Computed values

PBEsol run on Li8HfO6 [R-3], +3.6% (0001) biaxial strain finished: mean electron mass = 0.65 electron masses
r2SCAN run on Mo3Al [Immm] finished: density of states within about 0.2 eV of the Fermi level = 0.711 states/eV per atom, mean Fermi velocity = 3.969 10⁵ m/s
LDA run on VGeSi [I4mm] finished: density of states at the Fermi level = 0.402 states/eV per atom, mean Fermi velocity = 5.086 10⁵ m/s
HSE06@PBE run on K2TaNbO6 [Pm], -4.5% (001) biaxial strain finished: calculated band gap = 3.78 eV [experiment: unstrained KTa0.5Nb0.5O3 (alloy): band gap 3.6 eV]
PW91 run on dyscrasite (Ag3Sb) [Pmm2], -2% (100) biaxial strain finished: density of states within about 0.2 eV of the Fermi level = 0.284 states/eV per atom
PET-OMAD-S (machine-learned potential) run on TiTa2NbAl8 [Imm2] finished: lowest optical phonon at the zone centre (negative if imaginary) = 85.94 cm⁻¹
PBEsol run on hexagonal diamond elemental tin, -3% (11-20) biaxial strain finished: lowest optical phonon at the zone centre (negative if imaginary) = 13.72 cm⁻¹
PBE+U run on GdRhAg12 [Fm-3c] finished: energy of formation = 0.04 eV per atom
PBEsol run on elpasolite cesium sodium indium chloride, -0.8% (001) biaxial strain finished: static permittivity = 8.3
PBE+D3(BJ) run on WMoS4 [P-6m2], +1.5% (0001) biaxial strain finished: strain normal to the (0001) plane = -0.498 %
MACE-MPA-0 (machine-learned potential) run on AgSbS2 [R3m] (remark: without LO-TO splitting) finished: top optical phonon = 338 cm⁻¹
PBE0@PBE run on cubic zirconium oxide finished: calculated band gap = 6.04 eV [experiment: band gap 5.8 eV (cubic fluorite, indirect)]
PBE run on zinc tin nitride [P3m1] (remark: without LO-TO splitting) finished: top optical phonon = 597 cm⁻¹
PET-OMat-S (machine-learned potential) run on Ga2AlP2Sb [P3m1] finished: bulk modulus = 62 GPa
PBE run on HfZrSi2O8 [C222], uniaxial strain ε = +1% along [100] finished: lattice constant a = 5.360 Å, lattice constant b = 9.875 Å, lattice constant c = 5.287 Å, density = 5.386 g/cm³, mean distance to the nearest neighbour = 1.846 Å, shortest distance from Zr to its first shell of neighbours = 2.019 Å
PBEsol run on TaNbSe5 [Pm] finished: energy of formation = -0.37 eV per atom
HSE06 run on InGaSe2 [P-6m2] finished: calculated smallest direct gap = 1.283 eV
PBE run on CaInAs [P63/mmc] (remark: doubtful) finished: density of states within about 0.2 eV of the Fermi level = 0.491 states/eV per atom
PBEsol+D3(BJ) run on In3AlN4 [Pm], under biaxial strain of +3% in the (001) plane, other dimensions fixed (remark: doubtful: the gap is so narrow that the bands may be inverted) finished: mean electron mass = 0.05 electron masses
CHGNet 0.3.0 (machine-learned potential) run on bcc columbium finished: volume = 18.5 Å³ per atom [experiment: volume 18.07 Å³/atom (diffraction)]
WC run on HgMgSeTe [R3m] (remark: doubtful: the gap is so narrow that the bands may be inverted) finished: hole mass (harmonic mean over directions) = 0.072 m_e
PET-OMat-S (machine-learned potential) run on SnSi4Ge5 [R3m] finished: lowest optical phonon at the zone centre (negative if imaginary) = 40.47 cm⁻¹
PET-MAD-S 1.6 (machine-learned potential) run on ZnAg3 [Cmmm] finished: lowest optical phonon at the zone centre (negative if imaginary) = 37.05 cm⁻¹
PBE run on NaLiTa2O6 [R3], -2% (10-10) biaxial strain finished: hole mass (harmonic mean over directions) = 2.463 m_e, energy relative to the unstrained cell = 8.109 meV/atom, mean in-plane stress, positive in tension = -5.446 GPa
PBE run on WZ gallium monoarsenide, -2.4% (0001) biaxial strain (remark: without LO-TO splitting) finished: top optical phonon = 268 cm⁻¹ [experiment: GaAs (P63mc): highest zone-centre phonon 267 cm⁻¹ (nanostructure, Raman scattering at room temperature)]
PBEsol run on gadolinium ferrite [Pm-3m], at 20 GPa finished: net moment = 1.87 μB per atom [experiment: GdFeO3 (orthoferrite, Pnma) at ambient pressure: saturation moment per atom 0.0098 μB (in a saturating field, weak ferromagnetic moment of canted antiferromagnet)]
PBE run on BaSrHf2O6 [P4/mmm], at 2.5 GPa finished: calculated smallest direct gap = 4.053 eV
PW91 run on magnesium silicon nitride [P-6m2] finished: energy of formation = 0.30 eV per atom
r2SCAN run on HfNi2Si2 [I4/mmm], +2% (001) biaxial strain finished: density of states within about 0.2 eV of the Fermi level = 0.456 states/eV per atom, energy relative to the unstrained cell = 7.236 meV/atom, mean in-plane stress, positive in tension = 4.312 GPa
PET-OMat-S (machine-learned potential) run on TiIrCoAl [Pmmm] finished: bulk modulus = 188 GPa
PBE run on face-centered cubic metallic rhodium finished: volume = 14.0 Å³ per atom [experiment: volume 13.75 Å³/atom (diffraction)]
PBE run on AuAg9InSn [Pm] (remark: doubtful: it includes the strain energy of another functional's geometry) finished: energy of formation = 0.00 eV per atom